Calculated properties

Calculations on a $\mathrm{As_{Bi}}$ center in tetradymite-type Bi$_{2}$Se$_{2}$Te (1 in every 14 substituted) with r²SCAN yield a calculated maximum gap around the Fermi energy of 1.036 eV and a calculated electronic gap between occupied and empty levels of 1.036 eV. Measurements on undoped Bi2Se2Te (alloy, R-3m) find a band gap of 0.25 eV (ARPES at 10-80 K).
Calculations on the (010) surface of Sc3P (Pnma) (4.1 Å film) with DFT-LDA yield a WF of 3.10 eV.
With MACE-MPA-0 (machine-learned potential), we obtain for a Ta$_{2}$WMn(110) slab (P4/mmm, No. 123) (8.8 Å slab) a surface energy γ of 2.71 J/m².
Calculations on a Zr$_{2}$ZnIn(110) slab (Pmmm, No. 47) (7.4 Å slab) with r²SCAN yield a mean distance to the closest neighbouring atom of 2.964 angstrom, a film thickness t from the outermost nuclear positions of 5.472 angstrom and a shortest interatomic contact of 2.921 angstrom.
With HSE, we obtain for a CsMgI$_{3}$(10-10) slab (P6$_{3}$/mmc, No. 194) (7.0 Å slab) a VBM depth below vacuum of 5.97 eV.
With GGA-PBEsol, we obtain for a ScRhAu$_{2}$(100) slab (I-4m2, No. 119) (4.0 Å slab) a WF of 4.31 eV.
With DFT-LDA, we obtain for ScInS$_{3}$ (P2$_{1}$/m, No. 11) a conduction-band effective mass of 0.86 m₀.
With SG4, we obtain for Ti$_{6}$CuTe$_{2}$ (P-62m, No. 189) a ΔE$_{f}$ of -0.43 eV per atom.
Calculations on a $\mathrm{V_{S}}^{×}$ center (next to 1 Sn and 2 W) in a sheet of SnWMoS$_{6}$ (vs. pure elements, 27 atoms/cell) with LAK (remark: doubtful: it includes the strain energy of another functional's geometry) yield an energy of formation of 2.10 eV.
Calculations on Hg substituting for Zn in SrPt2ZnIn (I-4m2) (1 in 5) with WC (remark: doubtful: it includes the strain energy of another functional's geometry) yield a substitution energy E$_{sub}$ of 0.08 eV.
With rev-vdW-DF2, we obtain for a 2D slab of 1T-PtSe$_{2}$ (P-3m1, No. 164) (2-layer stack) (remark: doubtful) a separation of the outermost nuclei along the surface normal of 7.779 angstrom and an avg. interlayer spacing of 5.141 angstrom.
With r²SCAN, we obtain for a $\mathrm{Ga_{In}}$ center in Ca$_{2}$Zn$_{3}$In (Cm, No. 8) (1 in every 4 substituted) a DOS within ~0.4 eV of E$_{F}$ of 0.437 states/eV per atom.
Calculations on Pb$_{3}$Sc$_{4}$O$_{9}$ (R-3m, No. 166) with MACE-MPA-0+D3(BJ) (machine-learned potential) yield a volume per atom of 14.0 Å^3/atom.
Calculations on a La$_{2}$Y$_{2}$Ge$_{2}$O(100) slab (I4/mmm, No. 139) (11.3 Å slab) with r2SCAN+D3(BJ)-ATM yield a WF of 2.97 eV.
Calculations on a $\mathrm{Ti_{Mo}}$ center in Mo$_{3}$Se$_{4}$ (R-3, No. 148) (1 in every 12 substituted) with GGA-PBEsol yield a substitution energy E$_{sub}$ of -1.22 eV.
Calculations on a Li$_{2}$Cu$_{2}$TiS$_{4}$(001) slab (I-42m, No. 121) (22.5 Å slab) with r²SCAN yield an electron affinity (EA) of 2.07 eV.
Calculations on a SrMg$_{2}$As$_{2}$(10-11) slab (P-3m1, No. 164) (6.8 Å slab) with r²SCAN yield an electron affinity (EA) of 2.00 eV.
With r2SCAN+rVV10, we obtain for Sn2SSe3 (R-3m) (remark: doubtful: it includes the strain energy of another functional's geometry) a ΔE$_{f}$ of -0.48 eV per atom.
With HSE, we obtain for a $\mathrm{Ba_{i}}^{×}$ center in BaMg$_{6}$Zn$_{4}$ (P-6m2, No. 187) (33-atom host supercell) a DOS within ~0.4 eV of E$_{F}$ of 0.337 states/eV per atom.
Calculations on RuB (Immm, No. 71) with MACE-MPA-0 (machine-learned potential) yield a ΔE$_{f}$ of -0.30 eV per atom.
With N12, we obtain for a $\mathrm{Br_{P}}$ center in black P (Cmce, No. 64) (1 in every 24 substituted) (remark: doubtful: it includes the strain energy of another functional's geometry) a substitution energy E$_{sub}$ of 2.40 eV.
With PBEsol+U, we obtain for a neutral H interstitial in Ti4Co7Ge6 (Im-3m) (34-atom cell) (remark: doubtful: the average over energy may be far from the value at the Fermi level itself, and can even change the other way) a DOS within ~0.4 eV of E$_{F}$ of 0.741 states/eV per atom.
Calculations on a $\mathrm{C_{i}}^{×}$ center in HfNbN$_{2}$ (P-6m2, No. 187) (vs. pure elements, 48 atoms/cell) with GGA-PBEsol yield an energy of formation of 4.91 eV.
With r²SCAN, we obtain for a MnPd$_{4}$Cu$_{4}$(110) slab (I4/mmm, No. 139) (11.1 Å slab) a DOS within ~0.2 eV of E$_{F}$ of 0.365 states/eV per atom, a spin polarisation in the vicinity of the Fermi level of -11.84 % and a largest single-site spin moment (m$_{max}$) of 3.964 Bohr magnetons.
Calculations on a $\mathrm{V_{Ge}}^{×}$ center (site 4 of 4) in SnSi$_{2}$Ge$_{3}$ (P-4m2, No. 115) (24-atom host supercell) with r²SCAN yield a mean radial displacement of the defect's first coordination shell (positive outward) of -0.338 angstrom and a largest host-atom relaxation distance of 0.357 angstrom.
With HSE, we obtain for a $\mathrm{Bi_{Sc}}$ center (8-fold site) in Sc$_{5}$Si$_{3}$ (P6$_{3}$/mcm, No. 193) (doped with 5% bismuth) a DOS within ~0.4 eV of E$_{F}$ of 0.441 states/eV per atom.
Calculations on the (11-20) surface of SrCu2Sn (R-3m) (4.4 Å film) with GGA-PBEsol yield a WF of 3.55 eV.
Calculations on a neutral Ir vacancy in IrNiSe4 (C2/m) (36-atom cell) with HSEsol yield a DOS within ~0.4 eV of E$_{F}$ of 0.293 states/eV per atom.
With BEEF-vdW, we obtain for HfV$_{6}$Ga$_{6}$ (Immm, No. 71) a DOS within ~0.4 eV of E$_{F}$ of 0.870 states/eV per atom.
Calculations on Cd$_{2}$Hg$_{2}$S$_{3}$Se (Pm, No. 6) with r2SCAN+rVV10 yield a calculated maximum gap around the Fermi energy of 0.361 eV and a calculated electronic gap between occupied and empty levels of 0.361 eV.
With r²SCAN, we obtain for the (110) surface of V8Ru (I4/mmm) (12.6 Å film) a WF of 4.88 eV.
With GGA-PBEsol, we obtain for a TiV$_{2}$Cr(110) slab (P4/mmm, No. 123) (4.1 Å slab) a surface energy γ of 2.49 J/m².